LaNi5 (P6/mmm): theory against experiment

Band gap: calculated: LDA 0.00 eV | expt.: 0 eV (a metal, no gap)
Bulk modulus: calculated: LDA 167 GPa | expt.: 137.4 GPa (ultrasound); 126.8 GPa (single crystal); 127 GPa (hexagonal)
Formation energy: calculated: LDA -0.274 eV/atom | expt.: -161.4 kJ/mol, or -0.2788 eV/atom (formation enthalpy, 298 K, Al solution calorimetry); -158.9 kJ/mol, or -0.2745 eV/atom (formation enthalpy, CaCu5 type)
Shear modulus: calculated: LDA 68 GPa | expt.: 55.5 GPa (single crystal); 59.2 GPa (ultrasound); 62.34 GPa (polycrystal, 0 K, resonant ultrasound)
Young's modulus: calculated: LDA 179 GPa | expt.: 162.8 GPa (0 K, resonant ultrasound)
Volume: calculated: LDA 13.21 Å³/atom | expt.: 14.42 Å³/atom (diffraction); 14.42 Å³/atom (diffraction); 14.46 Å³/atom (diffraction)
Density: calculated: LDA 9.06 g/cm³ | expt.: 8.3 g/cm³ (CaCu5 type, X-ray density from lattice constants); 8.27 g/cm³ (CaCu5 type, from unit cell)